crystal; symmetry; case; theory; remark; result; experimental value
Ca2PtCuAl4; Amm2, No. 38; in the unit cell of Ba2PtCuAl4; HSE06 hybrid DFT; -; mean density of states in a window of roughly ±0.2 eV centred on EF 0.408 states/eV per atom; -
MgGa; C2/m; -; GGA-PBEsol; -; "mean density of states in a window of roughly ±0.2 eV centred on EF 0.374 states/eV per atom; average electron speed at the Fermi level 10.81 10⁵ m/s"; -
IrNiPd4; Amm2, No. 38; +1.5% equibiaxial strain in (001), other strain components zero; GGA-PBEsol; -; "mean density of states in a window of roughly ±0.2 eV centred on EF 1.903 states/eV per atom; spin polarisation in the vicinity of the Fermi level -34.04 %; maximum local spin moment 0.908 Bohr magnetons; strain energy 9.421 meV per atom; avg. in-plane stress (+ = tension) 7.019 GPa"; -
LaNiAs2; P4/nmm, No. 129; +2% (001) biaxial strain; r2SCAN+SOC; -; mean density of states in a window of roughly ±0.2 eV centred on EF 0.653 states/eV per atom; -
Hf2Au4Cd3; P-3m1, No. 164; -; DFT-LDA; -; mean density of states in a window of roughly ±0.2 eV centred on EF 0.419 states/eV per atom; -
YScAu2Cd2; P4/mmm, No. 123; -; vdW-DF3-opt1; -; mean density of states in a window of roughly ±0.2 eV centred on EF 0.482 states/eV per atom; -
A15 Ti3Ir; -; -; BLYP; -; mean density of states in a window of roughly ±0.2 eV centred on EF 1.452 states/eV per atom; -
Heusler Mn2VAl; -; -; r2SCAN meta-GGA; doubtful; "mean density of states in a window of roughly ±0.2 eV centred on EF 0.390 states/eV per atom; average electron speed at the Fermi level 4.494 10⁵ m/s; spin polarisation in the vicinity of the Fermi level 20.62 %; maximum local spin moment 3.232 Bohr magnetons"; ordered moment = 1.5 μB (for Mn, give or take 0.3, by neutron diffraction)
MoRuIrO6; P3m1, No. 156; -1.2% (0001) biaxial strain; r2SCAN meta-GGA; -; "mean density of states in a window of roughly ±0.2 eV centred on EF 0.289 states/eV per atom; spin polarisation in the vicinity of the Fermi level 7.37 %; maximum local spin moment 1.741 Bohr magnetons; strain energy 5.095 meV per atom; avg. in-plane stress (+ = tension) -6.414 GPa"; -
USbS; I4/mmm, No. 139; -; HSE06 hybrid DFT; -; "mean density of states in a window of roughly ±0.2 eV centred on EF 0.572 states/eV per atom; spin polarisation in the vicinity of the Fermi level 53.08 %; maximum local spin moment 2.224 Bohr magnetons"; -
SnCd3SSe3; I4mm, No. 107; -; HSE06 hybrid DFT; -; mean density of states in a window of roughly ±0.2 eV centred on EF 0.091 states/eV per atom; -
W3Ta7; C2/m; -; r2SCAN+rVV10; -; mean density of states in a window of roughly ±0.2 eV centred on EF 0.923 states/eV per atom; -